Computed values

| crystal | space group | method | volume [Å³/atom] | expt. |
|---|---|---|---|---|
| tetragonal SrTiO3 | No. 140 | GGA-PBE | 12.3 | volume 11.84 Å³/atom (diffraction) |
| W3Mo2 | C2/m | LDA | 15.4 | - |
| rhombohedral In1 O6 Sc3 | No. 146 | GGA-PBEsol | 11.9 | - |
| half-Heusler TiIrSb | - | r²SCAN | 19.3 | - |
| cubic Li1 Mg1 Sn1 | No. 216 | GGA-PBEsol | 21.4 | - |
| BiSbTe3 | P2/m | PBE+D3 | 34.5 | - |
| NbN | Fm-3m | GGA-PBEsol | 10.5 | volume 10.47 Å³/atom (diffraction) |
| Ba3Al3Si2Ge | R32 | MACE-MPA-0 (machine-learned potential) | 27.7 | - |
| In2O3 | P21/m | SevenNet-0 (machine-learned potential) | 12.6 | In2O3 (R-3c): volume 12.61 Å³/atom (diffraction) |
| K3RbSeS4 | R3m | MACE-MPA-0 (machine-learned potential) | 33.0 | - |
| ZrSnSe4 | P2/m | PBE+D3(BJ) | 25.2 | - |
| InSb-I | - | LDA | 33.8 | volume 33.85 Å³/atom (diffraction) |
| YScIn2N4 | P2/m | LDA | 12.4 | - |
| tetragonal Bi2 O2 Se1 | No. 139 | GGA-PBE | 19.1 | volume 18.49 Å³/atom (diffraction) |
| monoclinic Ge2 Hf1 N8 Si3 | No. 8 | PET-OMat-S (machine-learned potential) | 9.9 | - |
| rhombohedral Ga1 O3 Sc1 | No. 155 | SevenNet-l3i5 (machine-learned potential) | 11.0 | - |
| perovskite MgGeO3 | - | r²SCAN | 9.2 | MgGeO3 (C2/c): volume 10.88 Å³/atom (293 K, diffraction) |
| tetragonal Ge1 O8 Ta3 | No. 121 | MACE-MPA-0 (machine-learned potential) | 11.6 | - |
| TiNbO4 | Pnc2 | MACE-MPA-0 (machine-learned potential) | 11.5 | - |
| monoclinic Hf3 Se8 Zr1 | No. 10 | PET-OMAD-S+D3(BJ) (machine-learned potential) | 22.5 | - |
| orthorhombic Si4 Ta1 Ti2 V1 | No. 25 | GGA-PBE | 14.6 | - |
| SnGeS2Se2 | Pm | LDA | 22.0 | - |
| cubic BaZrO3 | Pm-3m | PET-MAD-S 1.6+D3(BJ) (machine-learned potential) | 14.7 | volume 14.73 Å³/atom (diffraction) |
| monoclinic Mg1 O6 V2 | No. 12 | GGA-PBE | 13.8 | volume 11.28 Å³/atom (diffraction) |
| orthorhombic Cd1 Mg3 Se1 Te3 | No. 25 | GGA-PBEsol | 31.8 | - |
| Fe4Co3NiAl8 | Pm-3m | r²SCAN | 11.4 | - |
| Si2CGe | P3m1 | PET-OMAD-S (machine-learned potential) | 15.0 | - |
| tetragonal Hf1 O4 Ta1 | No. 123 | GGA-PBEsol | 10.3 | - |
| triclinic Br1 Mo1 Te4 | No. 2 | PBE+D3(BJ) | 28.8 | - |
| cubic BaTiO3 | No. 221 | GGA-PBE | 13.1 | volume 12.89 Å³/atom (diffraction) |
| rhombohedral B3 C3 Y1 | No. 160 | GGA-PBEsol | 9.6 | - |
| orthorhombic Hf1 N1 Zr1 | No. 65 | GGA-PBE | 15.8 | - |